Computed values

Crystal  Space group  System  Method  Result  experiment
trigonal Mg$_7$CdS$_6$Se$_2$  P3m1  +1% biaxial strain parallel to (0001)  GGA-PBEsol  cell volume per atom 23.9 Å^3/atom  -
cubic Cu$_4$PtNb  F$\bar{4}$3m  +3.6% biaxial strain in (001), no Poisson relaxation  r²SCAN  density of electronic states g(E) within roughly 0.2 eV on either side of the Fermi level 0.583 states/eV per atom; ΔE vs. the undeformed cell 42.74 meV atom⁻¹; mean in-plane stress σ$_∥$ (positive = tensile) 13.79 GPa  -
monoclinic Co$_2$Na$_2$TeO$_6$  C2/m  -  r²SCAN  mean nearest-neighbor separation 2.029 Å; cell angle beta (conventional cell) 108.5 deg; mean distance between the sodium site and the 2 closest atoms 2.333 Å  -
tetragonal AuCs$_2$H$_5$  I4mm  -3% biaxial strain parallel to (001)  GGA-PBEsol  conduction-band effective mass 0.68 m₀  -
tetragonal CClN  I4mm  under 3 GPa  DFT-LDA  calculated minimum direct band gap 4.615 eV  -
monoclinic S  P2$_1$/c  -3.6% biaxial strain parallel to (100)  PET-OMat-S+D3(BJ) (machine-learned potential)  cell volume per atom 22.4 Å^3/atom  unstrained S (P21/c): volume = 24.41 Å³/atom (diffraction)
chalcopyrite AlAgSe$_2$  I$\bar{4}$2d  +1.6% axial strain in the [110] direction  HSE  calculated bandgap energy 2.34 eV  unstrained AlAgSe2 (I-42d): band gap = 2.55 eV
Zr2Ta2C3  C2/m  -  BLYP  density of electronic states g(E) within roughly 0.2 eV on either side of the Fermi level 0.321 states/eV per atom  -
tetragonal ScCuMg$_2$S$_4$  I$\bar{4}$2m  -  GGA-PBEsol  elastic Debye temperature θ$_D$ 291.9 K  -
Bi2TeO6  Aea2  -  r²SCAN  conduction-band effective mass 0.49 m₀  -
monoclinic Sn$_3$ZrS$_8$  Cm  -  rev-vdW-DF2  cell volume per atom 23.1 Å^3/atom  -
Ba2AuAg3Ge4  P-4m2  -  r²SCAN  density of electronic states g(E) within roughly 0.2 eV on either side of the Fermi level 0.458 states/eV per atom  -